Computed values

| formula | case | functional | V/N [Å³/atom] | lab value |
|---|---|---|---|---|
| famatinite (Cu3SbS4) | uniaxial strain ∥ [100]: +2% | r2SCAN | 19.5 | unstrained Cu3SbS4 (I-42m): volume = 19.49 Å³/atom (diffraction) |